First-principles data

ordered Ge0.75Si0.25 (Cm, No. 8), neutral Ge-site vacancy (VGe) (site 6 of 9), 36-atom cell, Ge-rich by DFT (PBEsol) (remark: doubtful) -> formation enthalpy 2.12 eV
ordered Ge0.5Si2.5N4 (Pm, No. 6), neutral Ge-on-Si antisite (GeSi) (site 2 of 5), 28-atom cell by DFT (PBEsol) -> theoretical width of the largest electronic gap close to E_F 4.017 eV, theoretical HOMO-LUMO energy gap ΔE_HL 4.017 eV
Al3N3PY (Cm, No. 8) by vdW-DF-C09 -> theoretical electronic band gap 1.23 eV
ordered In0.75Ga0.25P0.25Sb0.75 (Amm2, No. 38) by DFT (r2SCAN) -> cell length a 4.444 Å, unit cell dimension b 8.908 Å, c lattice constant 12.57 Å
ordered Ge0.25Si0.75O2 (C2, No. 5), neutral interstitial O (O_i), 24-atom cell by DFT (PBE) -> theoretical width of the largest electronic gap close to E_F 4.185 eV, theoretical HOMO-LUMO energy gap ΔE_HL 4.185 eV
ordered Ga0.25Al0.75P0.25As0.75 (R3m, No. 160), neutral Al-on-As antisite (AlAs) (next to 3 Al and 1 Ga), 32-atom cell by rSCAN -> theoretical width of the largest electronic gap close to E_F 0.472 eV, theoretical HOMO-LUMO energy gap ΔE_HL 0.000 eV
ordered Sn0.5Si0.375Ge0.125O2 (Pmm2, No. 25) by DFT (PBE) -> theoretical electronic band gap 1.71 eV
ordered Hf0.2Zr0.8N (Immm, No. 71) by DFT (PBEsol) -> cell length a 3.208 Å, unit cell dimension b 4.540 Å, c lattice constant 16.08 Å, density 8.697 g/cm^3, nearest-neighbor distance averaged over all atoms 2.260 Å, mean interatomic distance between zirconium and its 6 nearest neighbouring atoms 2.277 Å
beta-MgCl2 (P-3m1), sheet, 4 layers by rVV10 -> theoretical electronic band gap 5.52 eV [expt.: bulk MgCl2 (R-3m): band gap 7.5 eV (estimated from Cl K X-ray emission and absorption spectra)]
CoGe2Ir (P21, No. 4) by PET-OMat-S (machine-learned potential) -> lowest optical-branch frequency at the BZ center (negative for an imaginary mode) 79.78 cm⁻¹
(11-20) AsCdGeP surface (R3m, No. 160), 8.1 Å film by DFT (r2SCAN) -> theoretical electronic band gap 0.37 eV
(0 1 0) GeN4Si2 surface (P21/m, No. 11), 4.4 Å film by DFT-LDA -> VBM depth below vacuum 6.16 eV